Simulation summary

PtCoNiSi₆ (space group No. 44); DFT-PBE; average DOS within approximately ±0.2 eV of the Fermi level 0.149 states/eV per atom
Ba2ZrNbO6 (space group P4/mmm), -1% uniaxial strain along [100]; DFT-PBE; cell length c 8.381 Å; density ρ 6.362 g/cm^3; avg. NN distance r_NN 2.237 Å; shortest O nearest-neighbour distance 2.046 Å; longest O–X distance (X = first-shell neighbor) 2.144 Å; mean transverse strain ε_trans 0.232 %
MnPtPdNi₅ (space group No. 47); DFT-PBEsol; cell length a 3.538 Å; b lattice parameter 5.159 Å; cell length c 5.195 Å; density ρ 11.38 g/cm^3; avg. NN distance r_NN 2.491 Å
Zr3CN2 (space group C2/m); BLYP; average DOS within approximately ±0.4 eV of the Fermi level 0.284 states/eV per atom
LaPd₂Ge₂ (space group No. 139), [001] axis strained uniaxially by -1.5%; DFT-PBEsol; atomic volume 18.9 Å³/atom
HfTiS4 (space group Pc); DFT (LDA); atomic volume 17.6 Å³/atom
B1 rubidium hydride; SevenNet-0 (machine-learned potential); atomic volume 28.2 Å³/atom [experimental value: volume 27.50 Å³/atom (diffraction)]
In₂AlN₃ (space group No. 119); DFT-PBE; theoretical minimum direct band gap 0.412 eV
Ni₃Cu₄ (space group No. 139), P = 4 GPa; MACE-MPA-0 (machine-learned potential); atomic volume 11.2 Å³/atom
B2 ruthenium monosilicide, (001) plane strained biaxially by +2%, remaining dimensions unchanged; DFT-PBEsol; average DOS within approximately ±0.2 eV of the Fermi level 0.130 states/eV per atom; E(ε) − E(0) 18.74 meV atom⁻¹; avg. in-plane stress (+ = tension) 12.12 GPa
rutile-type ruthenia; revTPSS; average DOS within approximately ±0.2 eV of the Fermi level 0.523 states/eV per atom
Sb₄Se₃Te₃ (space group No. 12), P = 1.5 GPa; DFT (LDA); atomic volume 28.0 Å³/atom
PbHgSTe (space group P4/mmm); PET-MAD-S 1.6 (machine-learned potential); enthalpy of formation -0.33 eV per atom
NbSiC₂ (space group No. 160); PW91; average DOS within approximately ±0.2 eV of the Fermi level 0.465 states/eV per atom; mean Fermi speed 3.357 10⁵ m/s
boron nitride (BN) (space group No. 216), -1% (001) biaxial strain; GW (G0W0@LDA); theoretical bandgap energy 6.20 eV [experimental value: unstrained BN (cubic, F-43m): band gap 6.4 eV]
trilithium hexahydroaluminate (Li₃AlH₆) (space group No. 148), [0001] axis strained uniaxially by +3%; MS2; atomic volume 8.7 Å³/atom [experimental value: unstrained Li3AlH6 (R-3): volume 8.94 Å³/atom (diffraction)]
rutile SnO2 (space group P42/mnm), -1.5% uniaxial strain along [001]; rigid-ion Morse (force field); lowest optical-branch frequency at the BZ center (negative for an imaginary mode) 170.4 cm^-1
trisodium antimonide (Na₃Sb) (space group No. 25); DFT (LDA); atomic volume 26.8 Å³/atom [experimental value: Na3Sb (P63/mmc): volume 29.48 Å³/atom (diffraction)]
NaNbOH3 (space group P-1); DFT-PBE; atomic volume 11.9 Å³/atom
In2Al3NSb4 (space group R3m); PET-MAD-S 1.6 (machine-learned potential); enthalpy of formation -0.04 eV per atom
MnRuCo₂Si₂ (space group No. 164); DFT-PBE; atomic volume 11.8 Å³/atom
cubic SrTiO3 (space group Pm-3m), +4.5% biaxial strain in the (001) plane; r²SCAN+D3(BJ); E(ε) − E(0) 52.90 meV atom⁻¹; avg. in-plane stress (+ = tension) 14.57 GPa
Hg4TeSe3 (space group P-43m), +2% biaxial strain in the (001) plane; DFT-PBE; atomic volume 32.9 Å³/atom
Zn2Ge (space group Fd-3m); rev-vdW-DF2; average DOS within approximately ±0.2 eV of the Fermi level 0.317 states/eV per atom